Simulation summary

crystal; symmetry; functional; remark; atomic volume [A^3/atom]; lab value
MgPbS2; R-3m, rhombohedral; DFT-r2SCAN; -; 22; -
BaZnHgAlGe; C2, monoclinic; PET-OMat-S (machine-learned potential); -; 24; -
AgCu4Al3; P3m1, trigonal; DFT-PBEsol; -; 14; -
Mo6Cr7; R-3m, rhombohedral; DFT-r2SCAN; -; 13; -
SrCd6Zn2Ag2; Amm2, orthorhombic; vdW-DF-C09; -; 20; -
ordered Mg0.75Hg0.25Te0.25Se0.75; R3m, rhombohedral; DFT-HSE06; -; 29; -
Hf5MoN6; P-62m, hexagonal; PET-OMat-S (machine-learned potential); -; 11; -
ordered ScPtGa1.5Al0.5; Cm, monoclinic; DFT-r2SCAN; -; 17; -
ZrTiGe; P-62m, hexagonal; PET-MAD-S 1.6 (machine-learned potential); -; 18; -
HgZn2S3; Fdd2, orthorhombic; Stillinger-Weber (force field); -; 21; -
GaAl2AsSb2; Cm, monoclinic; N12; -; 26; -
ordered Y2Ga0.5Sc0.5N3; C2/m, monoclinic; DFT-r2SCAN; -; 13; -
Na5AuBr3Cl; Cm; DFT-r2SCAN; -; 25; -
TeSeO4; Pmc21, orthorhombic; HSE06+D3; -; 15; TeSeO4 (P1): volume = 15.14 Å³/atom (diffraction)
Ba2ScSnO6; P4/mmm, tetragonal; HISS; -; 14; -
Ti2W; P21/m, monoclinic; EAM (force field); -; 17; -
CoNi3; R-3m, rhombohedral; MACE-MPA-0 (machine-learned potential); -; 11; -
HgS; Cmc21, orthorhombic; DFT-PBEsol; -; 25; HgS (F-43m): volume = 25.05 Å³/atom (diffraction)
NdIrInAlGa3; Fmmm, orthorhombic; DFT-PBEsol; not the ground state; 19; -
AlTe; Fm-3m, cubic; DFT-PBEsol; -; 24; -
TaNiGa; I4mm, tetragonal; DFT-PBEsol; -; 14; -
Ba2HgSb2; Cmc21, orthorhombic; DFT-r2SCAN; -; 38; -
MgScCu2; Fm-3m, cubic; DFT-r2SCAN; -; 16; -
Nb8V; C2/m, monoclinic; SevenNet-l3i5 (machine-learned potential); -; 18; -
MgAsTe2Br; C2/m; AM05; -; 30; -
Zr2O2TeS; Imma, orthorhombic; MACE-MPA-0+D3(BJ) (machine-learned potential); -; 17; -
Ba2CaAl2P4; C2/m, monoclinic; DFT-HSE06; -; 25; -
BaEu2Cu6Al3; C2/m, monoclinic; DFT-PBEsol; -; 20; -
MgAu2AgAl2; P-3m1, trigonal; N12; -; 17; -
Ni3Cu2Ga; P-3m1, trigonal; DFT-r2SCAN; -; 11; -
CoRuCu10; Cm, monoclinic; DFT-r2SCAN; -; 12; -
IrCo2Al4; Cmmm, orthorhombic; DFT-PBEsol; -; 13; -